{"formula": "Zr2Ge2PCl", "sg": "P4mm", "case": "As substituting for Ge, 1 in 8", "xc": "GGA-PBE", "remark": "doubtful", "electronic density of states near the Fermi level (within about 0.4 eV) [states/eV per atom]": 0.270}
{"formula": "Cs2Pb2Sn2O7", "sg": "P-3", "xc": "GGA-PBEsol", "electron band mass [mₑ]": 1.02}
{"formula": "t-ZrO2(100) surface", "case": "3.6 Å thick film", "xc": "GGA-PBE", "electron affinity [eV]": 2.65, "experiment": "ZrO2 (phase not stated): electron affinity 2.5 eV"}
{"formula": "Rb2CaSnCl5Br", "sg": "Amm2", "xc": "GGA-PBEsol", "highest Γ-point phonon frequency of the simulation cell [1/cm]": 250.2, "directional harmonic mean hole mass ⟨1/m_h*⟩⁻¹ [mₑ]": 0.422}
{"formula": "MnZnS2", "sg": "P4/mmm", "case": "Mn-site Cu, substitution level 1/8", "xc": "GGA-PBEsol", "substitution energy [eV]": 0.29}
{"formula": "melonite (NiTe2)", "case": "(10-10) facet, 9.9 Å thick film", "xc": "GGA-PBEsol", "calculated band gap [eV]": 0.00, "experiment": "bulk NiTe2 (P-3m1): band gap 0 eV (a metal, no gap)"}
{"formula": "AgAlTe2", "sg": "I-42d", "xc": "WC", "electron band mass [mₑ]": 0.09}
{"formula": "AlSb(110) surface", "case": "6.5 Å thick film", "xc": "vdW-DF-C09", "ionization potential [eV]": 4.87, "experiment": "ionisation energy 5.22 eV ((110) face)"}
{"formula": "gamma-Ge3N4", "sg": "Fd-3m", "xc": "GGA-PBEsol", "average high-frequency dielectric constant": 7.066}
{"formula": "HfNbTi2O8", "sg": "Cmm2", "xc": "r2SCAN meta-GGA", "remark": "doubtful", "electronic density of states near the Fermi level (within about 0.4 eV) [states/eV per atom]": 0.296, "spin polarisation of the electronic states near the Fermi level [%]": 70.11}
{"formula": "WN(10-10) surface", "sg": "P6_3mc", "case": "5.1 Å thick film", "xc": "PET-MAD-S 1.6 (machine-learned potential)", "surface energy per unit area [J/m^2]": 0.66}
{"formula": "hexagonal close-packed Pd(10-10) surface", "case": "14.1 Å thick film", "xc": "r2SCAN meta-GGA", "surface energy per unit area [J/m^2]": 1.55, "experiment": "Pd (fcc, Fm-3m): mean surface energy 2.1 J/m²"}
{"formula": "TiGeSi", "sg": "C2/c", "case": "(001) surface, 10.9 Å film", "xc": "GGA-PBE", "mean nearest-neighbour distance [angstrom]": 2.573, "geometric slab thickness excluding atomic radii [angstrom]": 9.159, "shortest interatomic distance d_min [angstrom]": 2.488}
{"formula": "NaAgSc2Te2Se2", "sg": "P4/mmm", "case": "Mg substituting for Ag, 1 in 4", "xc": "GGA-PBE", "substitution energy [eV]": -1.75}
{"formula": "hexagonal V5Si3", "xc": "GGA-PBE", "a-axis lattice constant [angstrom]": 7.117, "lattice constant c [angstrom]": 4.834, "experiment": "a = 7.141 Å (Mn5Si3 type, carbon-stabilised)"}
{"formula": "Li4C2PN3", "sg": "Amm2", "xc": "MACE-MPA-0 (machine-learned potential)", "E_form [eV/atom]": -0.50}